Simulation summary

Li3Na3Cl4I2 (P2/m), neutral vacant Na site (Va_Na) (next to 3 Cl and 3 I), 24-atom supercell, referenced to the pure elements
functional: PET-OMat-S+D3(BJ) (machine-learned potential)
ΔEf: 2.86 eV

WZrC (P3m1), Hf substitutional on Zr (Hf_Zr), 1/9 substitution
functional: GGA-PBEsol
remark: doubtful: it includes the strain energy of another functional's geometry
substitution energy E_sub: -0.22 eV

Pb5Se4Te (R-3m), (11-20) face, film thickness 8.7 Å
functional: GGA-PBEsol
electron affinity (EA): 3.82 eV

cadmium thiochromite thiospinel
functional: DFT-LDA
largest atomic spin magnetic moment: 3.159 μ_B
observed: ordered moment = 3 μB (normal cubic spinel, single crystal, for Cr, 2 K, SQUID magnetometry)

NiAsP (Pca21), (010) face, film thickness 5.6 Å
functional: r2SCAN meta-GGA
electron affinity (EA): 4.67 eV

BaSrSn2O4 (P21)
functional: DFT-LDA
remark: doubtful: it includes the strain energy of another functional's geometry
ΔEf: -2.29 eV/atom

cubic Laves phase V2Hf, Ta substitutional on vanadium (Ta_V), 1/16 substitution
functional: MACE-MPA-0 (machine-learned potential)
substitution energy E_sub: -0.25 eV

HfSeTe, ultrathin sheet
functional: MS2
D(E) averaged from about 0.4 eV below to about 0.4 eV above EF: 0.206 states/eV per atom

delafossite copper indium oxide (R-3m)
functional: vdW-DF-cx
calculated minimum direct band gap: 0.525 eV

Ga4Ru3 (P-1), neutral vacant Ga site (Va_Ga) (7-fold site), 35-atom host supercell, Ga-rich regime
functional: GGA-PBE
remark: doubtful: it includes the strain energy of another functional's geometry
ΔEf: 1.87 eV

calcia (CaO), (001) face, film thickness 9.6 Å
functional: rigid-ion Morse (force field)
surface energy per unit area: 0.81 J m-2
observed: CaO (Fm-3m): mean surface energy = 1.31 J/m² (298 K, surface enthalpy)

rock-salt tin monophosphide (Fm-3m)
functional: GGA-PBE
bulk modulus B: 75 GPa

HfO2, (100) film, about 7 Å thick
functional: GGA-PBEsol
electron affinity (EA): 2.17 eV

boron nitride (BN), ultrathin sheet, +1.6% in-plane biaxial strain
functional: DFT-LDA
electron affinity (EA): 1.79 eV

AlGaO3 (R3c)
functional: GGA-PBEsol
mean clamped-ion dielectric constant: 3.801
directionally averaged long-wavelength refractive index: 1.950
Δn (ne − no): -0.029

L11 PtCo
functional: GGA-PBE
net magnetization: 1.06 μB/atom
observed: PtCo (tetragonal, P4/mmm): saturation moment per atom = 1.18 μB